Compound & Symmetry & Case & Method & Remark & Result & experimental value \\
\hline
MoW3 & Fm-3m & - & optB88-vdW & - & volume 16.0 Å³ per atom & - \\
InGaPAs & P3m1 & +2.25% uniaxial strain along [0001] & PET-OMAD-S (machine-learned potential) & - & energy relative to the unstrained cell 4.810 meV/atom; uniaxial stress, positive in tension 2.785 GPa & - \\
NbHf₇Si₈ & Pmmm & - & DFT-r2SCAN & - & density 9.400 g/cm³; mean distance to the nearest neighbour 2.678 Å; lattice constant a 3.821 Å; lattice constant b 7.529 Å; lattice constant c 9.621 Å; mean distance from the Nb site to its 12 nearest neighbours 2.898 Å & - \\
TiAlN & I-4m2 & - & DFT-PBE & - & resistivity times mean free path, ρλ (along c) 27.17 10⁻¹⁶ Ω m² & - \\
K₂OsCl₄Br₂ & Imm2 & - & DFT-PBEsol & - & formation energy -1.13 eV per atom & - \\
LaY & P-6m2 & +3.6% biaxial strain in the (0001) plane & DFT-PBE & doubtful & density of states within about 0.2 eV of the Fermi level 1.886 states/eV per atom; energy relative to the unstrained cell 18.11 meV/atom & - \\
Mg3ZnSe4 & Pm-3m & - & DFT (LDA) & - & formation energy -1.06 eV per atom & - \\
YScAl₄N₆ & Cm & - & DFT-PBEsol & - & electron effective mass 0.76 electron masses & - \\
CuYCl₄ & P2/m & - & DFT-r2SCAN & doubtful: it includes the strain energy of another functional's geometry & formation energy -1.86 eV per atom & - \\
Al₂NP & P3m1 & +1.2% biaxial strain in the (0001) plane & DFT-PBE & without LO-TO splitting & highest zone-center phonon 621 cm⁻¹ & - \\
ErTlSe₂ & R-3m & - & HSE03 & - & largest spin moment on one atom 3.000 μB & - \\
CrNiAs & P-62m & -3.6% biaxial strain in the (0001) plane, other dimensions held & DFT-PBEsol & - & magnetic moment 0.82 μB per atom & CrNiAs (P-62m): net moment = 0.37 μB/atom (at 4.2 K, from magnetisation, by an Arrott plot, on a polycrystal) \\